Formula; Space group; System; experiment; Theory; Remark; Result
TiWO4; Cmmm; -; -; AM05; -; D(E) averaged from about 0.2 eV below to about 0.2 eV above EF 0.619 states/eV per atom
Ba2TiVS6; P-3m1; (0001) plane strained biaxially by -2%; -; DFT (r2SCAN); doubtful; "D(E) averaged from about 0.2 eV below to about 0.2 eV above EF 0.248 states/eV per atom; spin polarization ratio near the Fermi energy 47.52 %"
Au2Cu; P-3m1; +1.5% biaxial strain in the (0001) plane, other dimensions held; -; DFT-PBEsol; -; "D(E) averaged from about 0.2 eV below to about 0.2 eV above EF 0.299 states/eV per atom; mean Fermi speed 11.04 10⁵ m/s"
Zr2PtNi; Amm2; (001) plane strained biaxially by +1.5%; -; DFT (r2SCAN); -; "D(E) averaged from about 0.2 eV below to about 0.2 eV above EF 0.594 states/eV per atom; mean Fermi speed 3.616 10⁵ m/s"
Ga2NP; P-6m2; -; -; DFT (r2SCAN); -; D(E) averaged from about 0.2 eV below to about 0.2 eV above EF 0.018 states/eV per atom
CrCdSTe; P3m1; +1% strain along [1-100], no Poisson relaxation; -; DFT-PBE; -; "D(E) averaged from about 0.2 eV below to about 0.2 eV above EF 0.485 states/eV per atom; mean Fermi speed 3.644 10⁵ m/s; spin polarization ratio near the Fermi energy 12.57 %; highest spin moment of any atom 3.804 Bohr magnetons"
C15 ZrCo2; Fd-3m; antiferromagnetic order between adjacent (001) planes; -; rSCAN; -; "D(E) averaged from about 0.2 eV below to about 0.2 eV above EF 1.027 states/eV per atom; highest spin moment of any atom 0.950 Bohr magnetons"
Zn2Al3; C2/m; +2% biaxial strain in the (100) plane; -; LAK; -; D(E) averaged from about 0.2 eV below to about 0.2 eV above EF 0.330 states/eV per atom
NiFe; Pm-3m; -; NiFe (alloy, Fm-3m): ordered moment = 2.6 μB (for Fe, neutron diffuse scattering); rSCAN; -; "D(E) averaged from about 0.2 eV below to about 0.2 eV above EF 1.302 states/eV per atom; mean Fermi speed 2.924 10⁵ m/s; spin polarization ratio near the Fermi energy -77.18 %; highest spin moment of any atom 3.116 Bohr magnetons"
FePtNi6; P4/mmm; +4.5% (001) biaxial strain, out-of-plane dimension fixed; -; DFT-PBEsol; -; "D(E) averaged from about 0.2 eV below to about 0.2 eV above EF 1.348 states/eV per atom; spin polarization ratio near the Fermi energy -68.48 %; highest spin moment of any atom 2.911 Bohr magnetons; strain-induced change in total energy 60.70 meV/atom; average of the two in-plane principal stresses (tension taken as positive) 17.48 GPa"
tin(II) telluride; Fm-3m; using the GeTe cell parameters; -; DFT-PBEsol; doubtful; D(E) averaged from about 0.2 eV below to about 0.2 eV above EF 0.113 states/eV per atom
TiPdZn2; Fm-3m; uniaxially strained by +2.4% along [110]; -; DFT-PBE; -; "D(E) averaged from about 0.2 eV below to about 0.2 eV above EF 0.534 states/eV per atom; mean Fermi speed 3.058 10⁵ m/s; strain-induced change in total energy 2.584 meV/atom; uniaxial tensile stress (negative in compression) 2.467 GPa"
Y2Li2MgSn; P-6m2; -; -; DFT-PBE; -; "D(E) averaged from about 0.2 eV below to about 0.2 eV above EF 0.928 states/eV per atom; Voigt–Reuss–Hill shear modulus 25.69 GPa; E_VRH 64.07 GPa; νH 0.247; isotropic aggregate VP 4.490 km/s; vt (polycrystal) 2.603 km/s"
Pd2SeTe; P-6m2; -2% biaxial strain in the (0001) plane; -; PBE+SOC; -; D(E) averaged from about 0.2 eV below to about 0.2 eV above EF 0.543 states/eV per atom
SrYCo4C4; F222; -; -; revPBE; -; D(E) averaged from about 0.2 eV below to about 0.2 eV above EF 0.723 states/eV per atom
HfTi3N4; C2/m; (001) plane strained biaxially by +4.5%; -; DFT-PBE; -; "D(E) averaged from about 0.2 eV below to about 0.2 eV above EF 0.483 states/eV per atom; strain-induced change in total energy 62.25 meV/atom; average of the two in-plane principal stresses (tension taken as positive) 20.16 GPa"